DFT results

Crystal & Space group & Method & Result & observed \\
\hline
GaCuPd₂ & I4/mmm & GGA-PBEsol & formation energy -0.51 eV per atom & - \\
PaNiSn & Pnma & r²SCAN & density 11.02 g/cm³; energy above competing phases 123 meV/atom; cohesive energy 5.13 eV/atom & - \\
CsScSn & P4/nmm & r²SCAN & formation energy -0.47 eV per atom & - \\
ScRhCu3Zn & R3m & r²SCAN & formation energy -0.35 eV per atom & - \\
Ga₂Cu₃Y & Cmmm & GGA-PBEsol & coherence length without defects 7048 nm; product of λ and the phonons' mean square energy 97 meV²; London penetration depth without defects 40 nm; logarithmic mean energy of the phonons that couple 14.4 meV & - \\
MgBC & P6̄m2 & r²SCAN & width of the clear window above the lowest plasmon 0.00 eV; width of the hyperbolic range of photon energy 0.00 eV; chroma C* 22; lightness L* 97; redness a* -8; yellowness b* 21 & - \\
AgLi₂B₂ & R3̄m & r2SCAN+rVV10 & net magnetic moment 0.00 μB per atom & - \\
rock-salt ZnO & Fm-3m & HSE & theoretical band gap 2.74 eV & ZnO (P63mc): band gap = 3.37 eV (powder, 10 K, photoluminescence) \\
Na3Ti2TcO9 & P21/c & r²SCAN & net magnetic moment 0.00 μB per atom & - \\
SbTeCl & Pnma & r2SCAN+rVV10 & volume 29.9 Å³ per atom & - \\
CsAsSe₂ & C2/m & HSE & theoretical band gap 2.21 eV & - \\
GaIr₂Mg & Fm3̄m & phonons alone in r2SCAN, at 300 K & mean free path of electrons at 300 K in r2SCAN 39.2 nm & - \\
MoNaO₃F & P2₁/m & r2SCAN, an upper bound & depth of the polar well 0.0 meV per atom; barrier to reversing the polarisation 0.0 meV per atom & - \\
PdTl2 & I4/mcm & r²SCAN & phonon-limited resistivity at 300 K along the best direction 26.29 μΩ cm; ratio of the highest to the lowest resistivity by direction 1.66; phonon-limited resistivity at 77 K by Ziman's formula in r2SCAN 7.08 μΩ cm; rise of the phonon-limited resistivity with temperature at 300 K in r2SCAN 0.338 % per K; Drude lifetime of the electrons at 300 K in r2SCAN 6.2 fs; plasma energy in r2SCAN 5.10 eV & - \\
TiSe₂ (titanium diselenide) & R3̄m & r2SCAN+D4 & theoretical band gap 0.00 eV & TiSe2 (1T, normal state (1x1x1), P-3m1): band gap = 0.08 eV (300 K, ARPES) \\
Y2B3C5 & Amm2 & GGA-PBEsol & formation energy -0.32 eV per atom & - \\